InAu3Mg5 in P63/mcm
functional: r2SCAN meta-GGA
cell volume per atom: 19.0 Å3/atom

TaAgO2F2 in P21/m
functional: r2SCAN meta-GGA
cell volume per atom: 14.4 Å3/atom

C10H28Cl4P4Si in P-1
functional: r2SCAN+rVV10
cell volume per atom: 10.7 Å3/atom
experiment: volume 11.06 Å³/atom (100 K, diffraction)

ZnAu4Ca in Cmcm
functional: r2SCAN meta-GGA
cell volume per atom: 19.3 Å3/atom

MgSr4 in I4/mmm
functional: r2SCAN meta-GGA
cell volume per atom: 49.1 Å3/atom

Sn2Y5Si2 in Cmce
functional: r2SCAN meta-GGA
cell volume per atom: 26.1 Å3/atom

AlYSrSe4 in P21/m
functional: r2SCAN+rVV10
cell volume per atom: 26.3 Å3/atom

Ho2Te4O11 in C2/c
functional: r2SCAN meta-GGA
cell volume per atom: 14.4 Å3/atom
experiment: volume 14.39 Å³/atom (diffraction)